DFT results

Calculations on SrMg4In8 (C2/m) with r2SCAN meta-GGA yield a cell length a of 11.99 angstrom, a lattice parameter b of 10.23 angstrom and a lattice parameter c of 6.257 angstrom.
With r2SCAN meta-GGA, we obtain for Hf substituting for Y (10-fold site) in Y3Pd2 (R-3) (1 in 18) a cell length a of 8.698 angstrom, a lattice parameter c of 16.66 angstrom, a ⟨d⟩ from the doped site to its 10 NNs of 3.095 angstrom and a relative variation of the volume per atom of -1.136 %.
With r2SCAN meta-GGA, we obtain for MnFeNi$_{14}$ (P4/mmm, tetragonal) a cell length a of 4.961 angstrom and a lattice parameter c of 7.003 angstrom.
With r2SCAN meta-GGA, we obtain for Co substituting for Pd in PdAu3 (P63/mmc) (1 in 6) a cell length a of 5.700 angstrom, a lattice parameter c of 4.770 angstrom, a ⟨d⟩ from the doped site to its 12 NNs of 2.849 angstrom and a relative variation of the volume per atom of -0.495 %.
With r2SCAN meta-GGA, we obtain for an As$_{Sb}$ center (site 4 of 4) in Ga$_5$Al$_2$Sb$_7$ (I-4m2, tetragonal) (1 out of 14) a cell length a of 4.329 angstrom, a lattice parameter c of 42.68 angstrom, a ⟨d⟩ from the doped site to its 4 NNs of 2.514 angstrom and a relative variation of the volume per atom of -1.593 %.
With r2SCAN meta-GGA, we obtain for La3N2S (P-3m1) a cell length a of 3.832 angstrom, a lattice parameter c of 9.791 angstrom, a mass density of 6.358 g/cm³, a mean nearest-neighbour distance of 2.666 angstrom and a closest atom–atom distance of 2.575 angstrom.
Calculations on CaFeO$_2$Cl (C2/m, monoclinic) with r2SCAN meta-GGA yield a cell length a of 10.04 angstrom, a lattice parameter b of 3.824 angstrom, a lattice parameter c of 8.774 angstrom, a mass density of 3.315 g/cm³, a mean nearest-neighbour distance of 2.166 angstrom and a lattice angle β of the conventional cell of 103.8 °. Measurements on it find a = 9.999, b = 3.828, c = 8.712 Å (re-evaluation of earlier diffraction data in C2/m, on the paper's own axes).
With r2SCAN meta-GGA, we obtain for Ag substituting for Pt in Y4PtIn3 (P4/mmm) (1 in 4) a cell length a of 3.562 angstrom, a lattice parameter c of 15.97 angstrom, a ⟨d⟩ from the doped site to its 8 NNs of 3.080 angstrom and a relative variation of the volume per atom of 0.681 %.
With r2SCAN meta-GGA, we obtain for a Sn$_{Si}$ center in HfNi$_4$Si$_2$ (P4$_2$/mnm, tetragonal) (1 out of 8) a cell length a of 6.933 angstrom, a lattice parameter c of 3.697 angstrom, a ⟨d⟩ from the doped site to its 6 NNs of 2.474 angstrom and a relative variation of the volume per atom of 2.948 %.
With r2SCAN meta-GGA, we obtain for Zr$_5$CSb$_3$ (P6$_3$/mcm, hexagonal) a cell length a of 8.406 angstrom and a lattice parameter c of 5.867 angstrom.
Calculations on a Pb$_{Ca}$ center in ordered Ba$_{0.5}$Ca$_{0.5}$S (P6$_3$/mmc, hexagonal) (1 out of 8) with r2SCAN meta-GGA yield a cell length a of 4.234 angstrom, a lattice parameter c of 14.33 angstrom, a ⟨d⟩ from the doped site to its 6 NNs of 2.991 angstrom and a relative variation of the volume per atom of 1.017 %.
With r2SCAN+rVV10, we obtain for a Bi$_{Si}$ center in orthorhombic SiS$_2$ (1 out of 16) a cell length a of 5.405 angstrom, a lattice parameter b of 9.853 angstrom, a lattice parameter c of 5.597 angstrom, a ⟨d⟩ from the doped site to its 4 NNs of 2.587 angstrom and a relative variation of the volume per atom of 1.949 %.
Calculations on LaCu2Bi2S2O4 (I4/mmm) with r2SCAN+D3(BJ) yield a cell length a of 3.918 angstrom and a lattice parameter c of 23.64 angstrom.
Calculations on RhBi$_4$ (P4/nbm, tetragonal) with r2SCAN meta-GGA yield a cell length a of 6.678 angstrom, a lattice parameter c of 6.153 angstrom, a mass density of 11.36 g/cm³, a mean nearest-neighbour distance of 2.889 angstrom and a closest atom–atom distance of 2.889 angstrom. Measurements on RhBi4 (phase not stated) find a density of 11.02 g/cm³ (powder, 293 K, annealed at 250 C, immersion in CCl4).
Calculations on an In$_{Zr}$ center (12-fold site) in Zr$_5$Te$_4$ (I4/m, tetragonal) (1 out of 15) with r2SCAN meta-GGA yield a cell length a of 10.94 angstrom, a lattice parameter c of 3.801 angstrom, a ⟨d⟩ from the doped site to its 12 NNs of 3.192 angstrom and a relative variation of the volume per atom of -0.593 %.
Calculations on Al$_7$PAs$_6$ (Cm, monoclinic) with r2SCAN meta-GGA yield a cell length a of 13.24 angstrom, a lattice parameter b of 3.997 angstrom and a lattice parameter c of 11.98 angstrom.
Calculations on Ga3AlP3Sb (P3m1) with r2SCAN meta-GGA yield a cell length a of 3.966 angstrom and a lattice parameter c of 26.21 angstrom.
With r2SCAN meta-GGA, we obtain for CaNi$_5$ (P6/mmm, hexagonal) a cell length a of 4.884 angstrom and a lattice parameter c of 3.888 angstrom. Measurements on it find a = 4.952, c = 3.937 Å (D2d).
Calculations on a (100) film of GaSb (about 14 Å thick) with DFT (PBEsol) yield a cell length a of 3.063 angstrom, a lattice parameter b of 5.452 angstrom, a mean nearest-neighbour distance of 2.795 angstrom and a height difference Δz between the highest and lowest atoms of 11.22 angstrom.
Calculations on Mg$_6$FePd$_5$In$_2$ (C2/m, monoclinic) (intermediate pair) with r2SCAN meta-GGA yield a cell length a of 15.50 angstrom, a lattice parameter b of 8.939 angstrom, a lattice parameter c of 8.929 angstrom and a closest separation of the Fe atom pair of 4.476 angstrom.
With r2SCAN meta-GGA, we obtain for Mo substituting for Nb (site 2 of 2) in Ti5Nb3CN7 (Cm) (1 in 6) a cell length a of 6.064 angstrom, a lattice parameter b of 8.633 angstrom, a lattice parameter c of 6.120 angstrom, a ⟨d⟩ from the doped site to its 6 NNs of 2.193 angstrom and a relative variation of the volume per atom of -0.391 %.
With r2SCAN meta-GGA, we obtain for Y$_4$PdZn$_2$Al (R-3m, rhombohedral) a cell length a of 5.036 angstrom, a lattice parameter c of 24.60 angstrom, a mass density of 5.715 g/cm³, a mean nearest-neighbour distance of 3.029 angstrom and a closest atom–atom distance of 2.986 angstrom.
Calculations on Cd$_2$ZnS$_3$ (Pmn2$_1$, orthorhombic) with r2SCAN meta-GGA yield a cell length a of 4.018 angstrom, a lattice parameter b of 12.23 angstrom and a lattice parameter c of 5.682 angstrom.
Calculations on ZrW$_2$MoN$_2$ (P4mm, tetragonal) with r2SCAN meta-GGA yield a cell length a of 3.034 angstrom, a lattice parameter c of 8.412 angstrom, a mass density of 12.50 g/cm³, a mean nearest-neighbour distance of 2.206 angstrom and a closest atom–atom distance of 2.135 angstrom.